Simulation summary

Calculations on Mg2SiGeO6 [Cm, no. 8] with DFT (PBEsol) yield a mean electron mass of 0.40 m_e.

Calculations on a (010) slab of CsPbBr3 (cesium lead bromide) [Pnma, no. 62] (9.0 Å thick) with DFT (LDA) yield an ionization energy of 6.0 eV. Measurements on CsPbBr3 (orthorhombic perovskite, Pnma) find an ionisation energy of 5.3 eV (polycrystalline film, measured in air, photoelectron spectroscopy in air).

With DFT (PBEsol), we obtain for ScAlN2 [Cm] a mean electron mass of 0.34 m_e.

Calculations on a (001)-oriented film of Y2Al3As2 (film thickness ~14 Å, plane indexed on the ordered lattice) with DFT (PBEsol) yield a work function of 3.7 eV.

Calculations on a sheet of Sn3S2Se4 [Cm] (1 layer) with PBE+D3(BJ) yield a mean distance to the nearest neighbour of 2.653 Å, a height between the outermost atoms of 3.264 Å, a lattice constant a of 3.773 Å and a lattice constant b of 19.58 Å.

Calculations on HfZr2SSe5 [Cm] with PBE+D3(BJ) (remark: doubtful: the gap is so narrow that the bands may be inverted) yield a mean electron mass of 0.43 m_e.

With PET-OMat-S+D3(BJ) (machine-learned potential), we obtain for In2SeS [P6_3mc, no. 186] a volume of 28 Å³/atom.

With DFT (PBEsol), we obtain for the (001) m-zirconia surface (5.2 Å thick) an ionization energy of 7.1 eV.

Calculations on a neutral Co-on-Sb antisite in TiCoSb [R3m] (under -2% of biaxial strain in the (111) plane (on the ordered crystal's own axes), 24-atom cell, from the pure elements) with PW91 (remark: doubtful: it includes the strain energy of another functional's geometry) yield a defect formation energy of 3.2 eV.

Calculations on the (110) zinc-blende mercury sulfide surface (10.4 Å thick) with DFT (PBE) yield an electron affinity of 5.1 eV.

Calculations on a (11-20) slab of Ag (silver) [R-3m, no. 166] (5.7 Å thick) with LDA (VWN) (remark: doubtful: it includes the strain energy of another functional's geometry) yield a surface energy of 1.4 J/m2. In the lab, Ag (Fm-3m) shows a mean surface energy of 1.086 J/m².

With DFT (PBEsol), we obtain for the (110) B2 NiMn surface (6.1 Å thick) a net moment of 2.1 μB/atom.

Calculations on the (001) SiGe surface [Pmma, no. 51] (H-terminated 11.2 Å slab) with HSE06@PBE yield a calculated band gap of 1.8 eV. In the lab, Si0.5Ge0.5 (alloy, amorphous) shows an optical gap of 1.43 eV (film, hydrogenated a-Si,Ge:H, about 50 at.% Ge, magnetron sputtered, Tauc plot).

With DFT (PBEsol), we obtain for ZrTiW12 [Cmmm, no. 65] an energy of formation of 0.0 eV/atom.

Calculations on VTaS4 [Cmmm, no. 65] with DFT (PBE) yield a density of states within about 0.4 eV of the Fermi level of 0.611 states/eV per atom, a spin polarisation near the Fermi level of 21.70 % and a largest spin moment on one atom of 0.686 μB.

With DFT (PBEsol), we obtain for the neutral point defect V_O (3-fold site) in MgTiO3 (magnesium titanate) [C2/m, no. 12] (30-atom supercell, referenced to the pure elements) a defect formation energy of 6.2 eV.

Calculations on the (100) MgMnGe surface [P4/nmm, no. 129] (3.9 Å thick) with RPBE yield a work function of 3.9 eV.

With DFT (LDA), we obtain for Sc4Fe3CoRh4 [P2/m, no. 10] (remark: doubtful: it includes the strain energy of another functional's geometry) an energy of mixing from ScFeRh and ScCoRh in the Imma structure of 4.784 meV/atom.

Calculations on a 2D sheet of Ce2TeI2 [R-3m, no. 166] (1-layer) with PBE+D3(BJ) yield an energy of formation of -1.4 eV/atom.

Calculations on the (010) Ge4Si3C surface [Cm, no. 8] (3.8 Å thick) with SCAN yield an ionization energy of 5.1 eV.

Calculations on a (100) slab of MgTa2O6 (magnesium tantalate) [P4_2/mnm, no. 136] (9.5 Å thick) with DFT (PBEsol) yield a surface energy of 1.2 J/m2.

Calculations on TiGeO4 [P6_3mc, no. 186] with DFT (LDA) (remark: doubtful: it includes the strain energy of another functional's geometry) yield an energy of mixing from TiO2 and GeO2 in the P63/mmc structure of -78.61 meV/atom.

With DFT (PBEsol), we obtain for the (11-20) Ga2BAs3 surface [P3m1, no. 156] (7.7 Å thick) an ionization energy of 5.0 eV.

With hybrid DFT (HSE06), we obtain for the (11-20) BeZnO2 surface [P3m1, no. 156] (8.9 Å thick) a calculated band gap of 4.1 eV.

With DFT (PBE), we obtain for the point defect Ga_Sn in Cu2ZnSnS4 (CZTS) [I-4, no. 82] (1 of 4 replaced) a substitution energy of -0.7 eV.

Calculations on K6BiSbS8 [Cm, no. 8] with DFT (PBE) yield a mean electron mass of 0.86 m_e.

Calculations on the (10-10) surface of w-BN [P63mc] (11.1 Å film) with PET-OMAD-S (machine-learned potential) yield a surface energy of 2.3 J/m2.

Calculations on the (101) Rh2Cu surface [I4/mcm, no. 140] (5.5 Å thick) with DFT (PBE) yield a density of states within about 0.2 eV of the Fermi level of 1.794 states/eV per atom, a spin polarisation near the Fermi level of 0.03 % and a largest spin moment on one atom of 0.184 μB.

With DFT (PBEsol), we obtain for a 2D sheet of WSe2 (tungsten diselenide) a lattice constant a of 3.272 Å and a height between the outermost atoms of 3.351 Å.

With DFT (r2SCAN), we obtain for alpha-quartz germanium dioxide [P3_121, no. 152] a volume of 14 Å³/atom. In the lab, GeO2 (P3121) shows a volume of 13.53 Å³/atom (diffraction).

With PW91, we obtain for the point defect Pb_Na in Na2Zn2S3 [P2_1/c, no. 14] (1 of 8 replaced) a net spin moment of the cell of 1 μB and a largest spin moment on one atom of 0.179 μB.

With DFT (PBE), we obtain for the (11-20) surface of In5P3Sb2 [R3m] (8.7 Å film) an ionization energy of 4.9 eV.